Simulation summary

According to PET-MAD-S 1.6 (machine-learned potential), TiPdAlAs (space group Pmn2_1, No. 31) (+1.6% uniaxial strain along [010]) has an average volume per atom of 17.1 Å³/atom.
According to SevenNet-l3i5 (machine-learned potential), In4Al2P3As3 (space group P3m1, No. 156) has an average volume per atom of 26.0 Å³/atom.
According to SevenNet-l3i5 (machine-learned potential), Ti2Au3In3 (space group Amm2) has an average volume per atom of 19.3 Å³/atom.
At the GGA-PBEsol level, CsPbBrCl2 (space group P4/mmm, No. 123) (-1% biaxial strain in the (100) plane) shows an average volume per atom of 36.3 Å³/atom.
At the GGA-PBE level, cuprite red copper oxide (+3% biaxial strain in the (001) plane) shows an average volume per atom of 13.4 Å³/atom. In experiments on unstrained Cu2O (Pn-3m), the volume is 12.97 Å³/atom (diffraction).
At the LDA level, wurtzite silver monobromide shows an average volume per atom of 27.6 Å³/atom. In experiments on AgBr (Fm-3m), the volume is 24.07 Å³/atom (diffraction).
At the GGA-PBE level, PbSi3C4 (space group P3m1, No. 156) shows an average volume per atom of 12.4 Å³/atom.
According to AM05, KLaC2O6 (space group Cm, No. 8) has an average volume per atom of 13.6 Å³/atom.
At the PET-OMat-S (machine-learned potential) level, TaNbS5 (space group Imma, No. 74) (at 2 GPa) shows an average volume per atom of 24.4 Å³/atom.
According to PET-OMat-S (machine-learned potential), Pb2HfTiO6 (space group R3m, No. 160) (+1.5% biaxial strain in the (11-20) plane) has an average volume per atom of 13.9 Å³/atom.
At the GGA-PBE level, TaNbN2 (space group Cm, No. 8) shows an average volume per atom of 10.9 Å³/atom.
At the r²SCAN+D3(BJ) level, LiAsF4 (space group C2/m, No. 12) shows an average volume per atom of 12.3 Å³/atom.